monoclinic Mn2YO4 (C2/c, No. 15), -1% biaxial strain in the (001) plane / SevenNet-0 (machine-learned potential) (remark: not the ground state) / average volume per atom: 13.3 Å³/atom
orthorhombic Al2In3As2Sb3 (Imm2, No. 44) / DFT-LDA / average volume per atom: 29.3 Å³/atom
Ga3AlN2P2 (P3m1) / TPSS / average volume per atom: 15.6 Å³/atom
tetragonal ZnCd4Se5 (I-4m2, No. 119), +1.6% uniaxial strain along [001] / DFT (PBEsol) / average volume per atom: 27.1 Å³/atom
MgZnO2 (Pmc21), +1% uniaxial strain along [100] / AM05 / average volume per atom: 12.0 Å³/atom
cubic Al4YLa3O12 (Im-3m, No. 229), at 3 GPa / PET-OMat-S (machine-learned potential) / average volume per atom: 10.7 Å³/atom
tetragonal Fe4La2Si3Sb (P4mm, No. 99) / DFT (PBE) / average volume per atom: 17.3 Å³/atom
monoclinic SnSiO4 (C2, No. 5), at 4 GPa / DFT-LDA / average volume per atom: 14.5 Å³/atom
monoclinic RhRu (C2, No. 5), -1% biaxial strain in the (010) plane / DFT (PBEsol) / average volume per atom: 13.3 Å³/atom
MgO (P42/mnm) / DFT (PBE) / average volume per atom: 12.8 Å³/atom [experimental value: MgO (Fm-3m): volume 9.28 Å³/atom (77 K, diffraction)]
orthorhombic Ga2Pt2TaSc (Pmc21, No. 26) / r2SCAN meta-GGA / average volume per atom: 16.4 Å³/atom
orthorhombic SnHfS4 (Cmmm, No. 65), -1.5% uniaxial strain along [100] / DFT (PBEsol) / average volume per atom: 22.3 Å³/atom
BaCa2F6 (P-3m1), -0.8% biaxial strain in the (0001) plane / PET-OMAD-S+D3(BJ) (machine-learned potential) / average volume per atom: 14.9 Å³/atom
hexagonal AgLaO2 (P-6m2, No. 187), -3% biaxial strain in the (0001) plane / DFT (PBE) / average volume per atom: 17.7 Å³/atom
α-NaS / PBE+D3 / average volume per atom: 22.2 Å³/atom [experimental value: NaS (R-3m): volume 26.23 Å³/atom (diffraction)]
cubic LuCs3Br6 (Fm-3m, No. 225), at 1.5 GPa / MACE-MPA-0 (machine-learned potential) / average volume per atom: 42.6 Å³/atom
trigonal ScIn4SbAs5N (P3m1, No. 156) / PET-OMat-S (machine-learned potential) / average volume per atom: 28.1 Å³/atom
trigonal NbTiHfN3 (P-3m1, No. 164), P-3m1 order with 0% unlike pairs / PET-OMat-S (machine-learned potential) / average volume per atom: 10.8 Å³/atom
clausthalite (PbSe) / PET-OMAD-S (machine-learned potential) / average volume per atom: 28.4 Å³/atom [experimental value: volume 28.67 Å³/atom (298 K, diffraction)]
tetragonal Zn2AgCo (P4/mmm, No. 123), +0.5% biaxial strain in the (001) plane / PW91 / average volume per atom: 13.8 Å³/atom
tetragonal SnSrO3 (P4/mbm, No. 127), +1.6% biaxial strain in the (001) plane / rigid-ion Morse (force field) / average volume per atom: 13.7 Å³/atom [experimental value: unstrained SnSrO3 (Pnma): volume 13.07 Å³/atom (diffraction)]
monoclinic Si5GeSb8 (Pm, No. 6) / PET-OMat-S (machine-learned potential) / average volume per atom: 33.1 Å³/atom
trigonal Zn2SrSb2 (P-3m1, No. 164) / PET-OMat-S (machine-learned potential) / average volume per atom: 28.0 Å³/atom [experimental value: volume 27.06 Å³/atom (diffraction)]
hexagonal MoSSe (P63mc, No. 186), -0.8% uniaxial strain along [1-100] / DFT-LDA / average volume per atom: 17.9 Å³/atom